We ran r2SCAN+D4 on HfMo7S16 (Cm, #8) and found that its volume per atom is 18.4 A^3/atom.
When Mg3In5 (Cmmm, #65) is calculated with DFT (r2SCAN), the volume per atom is 23.5 A^3/atom.
We ran DFT (r2SCAN) on Li4MgSi (P-3m1) and found that its volume per atom is 16.6 A^3/atom.
We ran r2SCAN+U+rVV10 on murdochite-type Ni6MnO8 and found that its volume per atom is 9.6 A^3/atom. Experimentally, it has a volume of 9.60 Å³/atom (diffraction).
When Cs8Cd7FeIn8F48 (Cm, #8) is calculated with DFT (r2SCAN), the volume per atom is 17.9 A^3/atom.
When alpha-Hf is calculated with hybrid DFT (HSE06), the volume per atom is 22.8 A^3/atom. As measured, it has a volume of 22.35 Å³/atom (diffraction).
When GaCr4Te8 (F-43m, #216) is calculated with DFT (r2SCAN), the volume per atom is 27.8 A^3/atom.
When Bi16CrSn15O56 (P-1, #2) is calculated with DFT (r2SCAN), the volume per atom is 13.7 A^3/atom.
We ran DFT (r2SCAN) on Ca2Al3Sn (R-3m, #166) and found that its volume per atom is 22.5 A^3/atom.
When Fe3AlC (R-3m) is calculated with DFT (r2SCAN), the volume per atom is 11.1 A^3/atom.
When PdSeO3 (P2_1/m, #11) is calculated with optB86b-vdW, the volume per atom is 15.1 A^3/atom. In experiments on PdSeO3 (P21/m), the volume is 15.14 Å³/atom (193 K, diffraction).
When Ga2MoO6 (Pbcn, #60) is calculated with r2SCAN+rVV10, the volume per atom is 10.1 A^3/atom.